Y4ScS5 [I4/mmm, No. 139], neutral S vacancy (V(S)) (next to 1 Sc and 5 Y), 50-atom host supercell, chemical potentials taken from the elemental phases | MACE-MPA-0 (machine-learned potential) | defect formation energy 3.79 eV
LaCuGa3 [Fmm2, No. 42] | SG4 | density of states within about 0.4 eV of the Fermi level 0.319 states/eV per atom
ZnAl3 [P4/mmm, No. 123], (110)-oriented surface, slab thickness = 8.0 Å | DFT (PBEsol) | theoretical band gap 0.00 eV
Ti5Ta3C4 [R3m], neutral Ti vacancy (site 3 of 3), 24-atom cell | DFT (PBEsol) (remark: doubtful: the average over energy may be far from the value at the Fermi level itself, and can even change the other way) | density of states within about 0.4 eV of the Fermi level 0.601 states/eV per atom
rutile HfO2 [P42/mnm, No. 136] | DFT (PBEsol) | theoretical smallest direct gap 3.886 eV; vs expt.: HfO2 (monoclinic, P21/c): smallest direct gap 5.61 eV (powder, 300 K, diffuse reflectance)
Cr3Rh5 [Amm2, No. 38] | SevenNet-l3i5 (machine-learned potential) | bulk modulus 230 GPa
SrMg2Zn2Ge2 [R-3m, No. 166], Zn-site Li (Li(Zn)), 1 in every 8 substituted | hybrid DFT (HSE06) (remark: doubtful) | density of states within about 0.4 eV of the Fermi level 0.168 states/eV per atom
TiCu2 [Fd-3m], Mg substituting for Ti, 1 in 8 | hybrid DFT (HSE06) | density of states within about 0.4 eV of the Fermi level 0.428 states/eV per atom | spin polarisation near the Fermi level -10.71 % | net spin moment of the cell 15.41 μB | largest spin moment on one atom 1.670 μB